PBEsol predicts that AlN2Y (space group P4/mmm, no. 123) (in the YScN2 lattice) (remark: doubtful: the gap is so narrow that the bands may be crossed or inverted) has a theoretical lowest direct band-gap energy E_dir of 0.017 eV. PBE predicts that As3Cr4Na4P (space group Pmm2, no. 25) (uniaxial strain ε = +2.4% along [001]) has a magnetization M of 0.7 μB per atom. revTPSS predicts that Br3Ca2Cl (space group Pm, no. 6) has an electron effective mass of 0.76 mₑ. RPBE gives a nanosheet of TaTe4W a near-Fermi-level density of states (DOS, window half-width ≈ 0.2 eV) of 0.290 states/eV per atom. PET-OMAD-S (machine-learned potential) predicts that NiAs-type MoN (space group P63/mmc) (+1% biaxial strain in the (0001) plane) has an elastic strain energy of 3.476 meV atom⁻¹ and a mean in-plane stress σ∥ (positive = tensile) of 5.636 GPa. PBE predicts that Mn3Fe3Zr2N2 (space group P-4m2) has a calculated density of 7.922 g/cc, an avg. NN distance rNN of 2.080 Å, a lattice constant a of 3.847 Å, a cell length c of 7.687 Å and a Zr-site bond length averaged over the 12 nearest neighbours of 2.720 Å. PET-MAD-S 1.6 (machine-learned potential) gives BeCGeTe (space group I2_12_12_1, no. 24) a V/N of 17 Å³/atom. HSE06 gives cristobalite-type BPO4 (space group I-4) (-1.5% uniaxial strain along [110], other dimensions held) a theoretical lowest direct band-gap energy E_dir of 9.461 eV. SevenNet-0 (machine-learned potential) predicts that TaNbV2O10 (space group P4) has a bulk modulus of 91 GPa. PBEsol predicts that Ga2LaPt3 (space group P6/mmm, no. 191) (+2% (0001) biaxial strain) has a V/N of 18 Å³/atom. PET-OMat-S (machine-learned potential) gives CdSSeSn (space group Amm2, no. 38) (at p = 6 GPa) a V/N of 22 Å³/atom. PBEsol gives C4Fe2Ge (space group Fd-3m, no. 227) a near-Fermi-level density of states (DOS, window half-width ≈ 0.4 eV) of 0.595 states/eV per atom, a spin polarisation of the electronic states near the Fermi level of -6.96 % and a maximum local spin moment of 1.401 μ_B. PBE gives a nanosheet of tin(II) selenide (SnSe) (biaxially strained in plane by +2.4%) (remark: without LO-TO splitting) a highest optical phonon frequency at Γ of 199 cm⁻¹. Experiment gives GaNbO4 (C2) at ambient pressure a volume of 12.59 Å³/atom (diffraction). CHGNet 0.3.0 (machine-learned potential) gives gallium orthoniobate (GaNbO4) (space group Cmmm, no. 65) (at p = 15 GPa) a V/N of 11 Å³/atom. PBEsol predicts that Nb5C6 (space group P63/mcm) has a ΔEf of -0.1 eV atom⁻¹. PBE predicts that Li2NbO6Ta (space group R3, no. 146) (R3 ordering, 100% unlike pairs) has a ΔE relative to the R3 ordered structure (25% unlike pairs) of -29.30 meV atom⁻¹.